DFT results

Compound; Space group; Functional; Remark; Result; measured
B2 NiGa; -; DFT (PBE); -; "elastic constant C44 79.67 GPa; Poisson's ratio (Hill average) 0.375"; -
wurtzite InN; P63mc; DFT-LDA; doubtful; "elastic constant C44 45.59 GPa; Poisson's ratio (Hill average) 0.331; Vickers hardness (empirical estimate) 7.769 GPa; longitudinal speed of sound in a polycrystal 5.407 km/s; transverse speed of sound in a polycrystal 2.721 km/s; elastic Debye temperature 365.2 K"; "Vickers hardness = 11.2 GPa, Debye temperature = 660 K (298 K); InN (P63mc): C44 = 55 GPa (film, grazing-incidence inelastic x-ray scattering)"
trigonal Ga2AlSb3; P3m1; DFT (PBE); -; elastic constant C44 23.01 GPa; -
rhombohedral K4PtPd; R-3m; PET-OMat-S (machine-learned potential); -; "elastic constant C44 6.45 GPa; Poisson's ratio (Hill average) 0.333; longitudinal speed of sound in a polycrystal 2.443 km/s; transverse speed of sound in a polycrystal 1.222 km/s; elastic Debye temperature 120.4 K"; -
cubic MoCoSi; F-43m; DFT (PBEsol); -; "elastic constant C44 90.17 GPa; largest spin moment on one atom 0.333 μB; Drude plasma energy (mean over directions) 3.559 eV; resistivity times mean free path, ρλ (mean over directions) 9.360 10⁻¹⁶ Ω m²; Poisson's ratio (Hill average) 0.323; longitudinal speed of sound in a polycrystal 6.838 km/s"; -
LiNiO2; P4/mmm; SevenNet-0 (machine-learned potential); -; "elastic constant C44 61.52 GPa; Poisson's ratio (Hill average) 0.311; longitudinal speed of sound in a polycrystal 6.892 km/s; transverse speed of sound in a polycrystal 3.607 km/s; elastic Debye temperature 589.6 K"; -
Pt; Fm-3m; DFT (PBE); -; "elastic constant C44 69.44 GPa; Poisson's ratio (Hill average) 0.391; longitudinal speed of sound in a polycrystal 3.980 km/s; transverse speed of sound in a polycrystal 1.682 km/s; elastic Debye temperature 226.5 K"; C44 = 76.5 GPa (fcc), Poisson's ratio = 0.38 (polycrystal, 295 K), longitudinal speed of sound = 3.96 km/s (polycrystal, 293 K), transverse speed of sound = 1700 m/s (298 K, approximate typical value), Debye temperature = 225 K (average value)
Au; -; DFT-LDA; -; "elastic constant C44 38.11 GPa; Poisson's ratio (Hill average) 0.439; longitudinal speed of sound in a polycrystal 3.419 km/s; transverse speed of sound in a polycrystal 1.132 km/s; elastic Debye temperature 150.5 K"; C44 = 42 GPa (cubic, single crystal, 296.5 K), Poisson's ratio = 0.42 (fcc), longitudinal speed of sound = 3240 m/s (293 K, hard drawn), transverse speed of sound = 1.19 km/s (polycrystal), Debye temperature = 165 K (fcc)
tetragonal TaP; I41md; DFT-LDA; -; "elastic constant C44 116.1 GPa; Poisson's ratio (Hill average) 0.270; longitudinal speed of sound in a polycrystal 5.832 km/s; transverse speed of sound in a polycrystal 3.276 km/s; elastic Debye temperature 437.3 K"; -
cubic Li2AgAl; Fm-3m; DFT (PBE); -; "elastic constant C44 48.78 GPa; Poisson's ratio (Hill average) 0.316"; -
Cu2ScAlO4; P-3m1; DFT (PBEsol); -; "elastic constant C44 25.91 GPa; transverse speed of sound in a polycrystal 3.415 km/s; elastic Debye temperature 509.2 K"; -
Hg5Zn3SSe7; R3m; Stillinger-Weber (force field); -; elastic constant C44 18.39 GPa; -
Mo6Cr7; R-3m; MACE-MPA-0 (machine-learned potential); -; elastic constant C44 63.23 GPa; -
tetragonal WSO6; P4/mmm; PET-OMat-S (machine-learned potential); -; elastic constant C44 84.22 GPa; -
cubic LiMgAuSn; F-43m; DFT (PBEsol); -; "elastic constant C44 43.86 GPa; Poisson's ratio (Hill average) 0.373"; -
tetragonal SnSc2Se4; I-4m2; PET-MAD-S 1.6 (machine-learned potential); -; "elastic constant C44 21.57 GPa; Poisson's ratio (Hill average) 0.278; longitudinal speed of sound in a polycrystal 4.444 km/s; transverse speed of sound in a polycrystal 2.466 km/s; elastic Debye temperature 278.7 K"; -
rhombohedral Ru4GeSi3; R3; PET-OMat-S (machine-learned potential); -; "elastic constant C44 74.41 GPa; Poisson's ratio (Hill average) 0.307; longitudinal speed of sound in a polycrystal 5.903 km/s; transverse speed of sound in a polycrystal 3.116 km/s; elastic Debye temperature 434.4 K"; -
In4AlBAs6; P3m1; PET-OMAD-S (machine-learned potential); -; "elastic constant C44 23.44 GPa; Poisson's ratio (Hill average) 0.322; Vickers hardness (empirical estimate) 3.684 GPa; longitudinal speed of sound in a polycrystal 4.200 km/s; transverse speed of sound in a polycrystal 2.154 km/s; elastic Debye temperature 245.9 K"; -
trigonal Y3Sc2AlN6; P3m1; MACE-MPA-0 (machine-learned potential); -; elastic constant C44 117.5 GPa; -
tetragonal Cu2PbNP; P4/mmm; PET-OMat-S (machine-learned potential); -; elastic constant C44 0.69 GPa; -
FePd; R-3m; PET-OMat-S (machine-learned potential); -; "elastic constant C44 60.33 GPa; Poisson's ratio (Hill average) 0.327; longitudinal speed of sound in a polycrystal 4.984 km/s; transverse speed of sound in a polycrystal 2.528 km/s; elastic Debye temperature 351.0 K"; -
tetragonal Fe3Pd2; I4/mmm; PET-OMat-S (machine-learned potential); -; elastic constant C44 14.37 GPa; -
SnSiO4; P-3m1; MACE-MPA-0 (machine-learned potential); -; elastic constant C44 3.57 GPa; -
cubic RbPbI3; -; DFT (PBE); -; "elastic constant C44 2.99 GPa; Poisson's ratio (Hill average) 0.317; longitudinal speed of sound in a polycrystal 2.326 km/s; transverse speed of sound in a polycrystal 1.204 km/s; elastic Debye temperature 107.5 K"; -
Mo3Ni; Pm-3m; DFT (PBEsol); -; "elastic constant C44 147.8 GPa; Poisson's ratio (Hill average) 0.348; longitudinal speed of sound in a polycrystal 6.110 km/s; transverse speed of sound in a polycrystal 2.950 km/s; elastic Debye temperature 409.2 K"; -
trigonal SnGePb4; P3m1; PET-MAD-S 1.6 (machine-learned potential); -; "elastic constant C44 12.56 GPa; Poisson's ratio (Hill average) 0.329; longitudinal speed of sound in a polycrystal 2.740 km/s; transverse speed of sound in a polycrystal 1.383 km/s; elastic Debye temperature 138.2 K"; -
SrMgCuP2; P3m1; MACE-MPA-0 (machine-learned potential); -; "elastic constant C44 36.53 GPa; Poisson's ratio (Hill average) 0.248; longitudinal speed of sound in a polycrystal 5.150 km/s; transverse speed of sound in a polycrystal 2.983 km/s; elastic Debye temperature 354.9 K"; -
rhombohedral B5NP2As2; R3m; PET-MAD-S 1.6 (machine-learned potential); -; elastic constant C44 128.1 GPa; -
trigonal YHfZr3AlN2; P3m1; SevenNet-0 (machine-learned potential); -; elastic constant C44 34.18 GPa; -
tetragonal In2NP; P-4m2; DFT-LDA; -; "elastic constant C44 48.27 GPa; Poisson's ratio (Hill average) 0.331; Vickers hardness (empirical estimate) 5.654 GPa; longitudinal speed of sound in a polycrystal 5.049 km/s; transverse speed of sound in a polycrystal 2.536 km/s; elastic Debye temperature 314.2 K"; -
trigonal Mn2NCl; P3m1; PET-OMat-S (machine-learned potential); -; "elastic constant C44 22.05 GPa; Poisson's ratio (Hill average) 0.361; longitudinal speed of sound in a polycrystal 5.842 km/s; transverse speed of sound in a polycrystal 2.726 km/s; elastic Debye temperature 381.9 K"; -
trigonal Ga4Te2SeS; P3m1; PET-OMat-S+D3(BJ) (machine-learned potential); -; elastic constant C44 8.99 GPa; -